First-principles data

| formula | space group | case | lab value | functional | remark | result |
|---|---|---|---|---|---|---|
| rhombohedral ordered Ga0.5In0.5N | R-3m, no. 166 | Si_In center, 1 of 7 replaced | - | LDA | doubtful: it includes the strain energy of another functional's geometry | substitutional energy -1.56 eV |
| monoclinic ordered IrGe0.5Si0.5 | P2_1, no. 4 | (100) surface, d_slab = 14.5 Å | - | SevenNet-l3i5 (machine-learned potential) | - | E_surf 1.01 J m-2 |
| HgS | P63mc | - | HgS (F-43m): volume 25.05 Å³/atom (diffraction) | PBEsol | - | volume 25.5 Å³/atom |
| monoclinic ordered Sn0.5SiGe1.5N4 | Pm, no. 6 | - | - | PET-OMat-S+D3(BJ) (machine-learned potential) | - | polycrystalline longitudinal sound velocity 7.182 km/s; S-wave velocity of the polycrystalline material 3.732 km/s; Debye temperature Θ_D from the average sound velocity 537.0 K |
| orthorhombic RePtS2Te2 | Imm2, no. 44 | (110) surface, d_slab = 15.3 Å | - | PBEsol | - | near-Fermi-level density of states (DOS, window half-width ≈ 0.2 eV) 0.411 states/eV per atom |
| orthorhombic CoFe | Imma, no. 74 | (001) surface, d_slab = 7.9 Å | - | r2SCAN | - | work function Φ 4.90 eV |
| D8m Mo5Si3 | - | In_Si center (next to 8 Mo and 2 Si), x_In = 8.33% | - | PBEsol | - | near-Fermi-level density of states (DOS, window half-width ≈ 0.4 eV) 0.616 states/eV per atom |
| orthorhombic CoPtGeSi | Pmc2_1, no. 26 | - | - | MACE-MPA-0 (machine-learned potential) | - | formation enthalpy -0.49 eV per atom |
| trigonal ordered Na1.5Li1.5Sb | P3m1, no. 156 | (11-20) surface, d_slab = 5.1 Å | - | HSE06@PBE | doubtful: the k-mesh, or the interpolation on it, may be too coarse | calculated smallest direct gap 0.950 eV |
| Li2AgSn2 | - | thin (001)-oriented layer, slab thickness of about 10 Å, surface indexed in the ordered cell | - | PBEsol | - | calculated band gap 0.00 eV |
| monoclinic ordered Sn0.5Ge0.5SSe | Pm, no. 6 | two-dimensional structure, number of layers: 1 | - | PBE+D3(BJ) | - | energy of cleavage 0.35 J m-2 |
| orthorhombic ordered Sn0.5Ge0.5O2 | Cmmm, no. 65 | (010) surface, d_slab = 6.6 Å | - | PBEsol | - | ionisation energy 7.72 eV |
| tetragonal CeRu2Si2 | I4/mmm, no. 139 | - | volume 17.15 Å³/atom (diffraction) | PBEsol | - | volume 16.6 Å³/atom |
| orthorhombic CoNiCu | Imm2, no. 44 | (100) surface, d_slab = 6.2 Å | - | PET-OMat-S (machine-learned potential) | - | E_surf 2.19 J m-2 |
| cubic ZnCo2S4 | Fd-3m, no. 227 | neutral Va_Co center, 28-atom supercell | - | PBEsol | - | calculated gap between the highest occupied and lowest unoccupied levels 0.000 eV |
| rhombohedral Li2ZrWO6 | R3, no. 146 | - | - | PBEsol | - | unit cell dimension a 5.171 Å; c 13.88 Å |
| tetragonal Fe2PtNi3 | P4/mmm, no. 123 | (110) surface, d_slab = 3.6 Å | - | MACE-MPA-0 (machine-learned potential) | - | E_surf 2.01 J m-2 |
| monoclinic LaScTaNbO8 | Cm, no. 8 | - | - | SevenNet-l3i5 (machine-learned potential) | - | Debye temperature Θ_D from the average sound velocity 366.3 K |
| tetragonal ordered ZrGe0.5Si0.5O4 | I-4, no. 82 | neutral Va_Zr center (site 2 of 2), 24-atom supercell, elemental reference states | - | PBE | doubtful: it includes the strain energy of another functional's geometry | defect formation energy 16.64 eV |
| HfO2 | P42/nmc | - | HfO2 (phase not stated): formation enthalpy -1113 kJ/mol (298 K) | LAK | doubtful: it includes the strain energy of another functional's geometry | formation enthalpy -3.89 eV per atom |
| orthorhombic TaWN2 | Pmm2, no. 25 | As_N center (next to 6 Ta), 1 of 12 replaced | - | r²SCAN+D3(BJ) | - | near-Fermi-level density of states (DOS, window half-width ≈ 0.4 eV) 0.362 states/eV per atom |
| stishovite (SiO2) | P42/mnm | (100) surface, 12.6 Å film | SiO2 (amorphous): ionisation energy 9.4 eV | LDA | - | ionisation energy 8.69 eV |
| trigonal ordered Mg0.5Cd0.5Te | P3m1, no. 156 | (11-20) surface, d_slab = 6.9 Å | - | PBEsol | - | E_vac − E_CBM 3.44 eV |
| Ge | P43212 | (001) surface, 7.2 Å film, hydrogen-capped | - | PBEsol | - | ionisation energy 5.15 eV |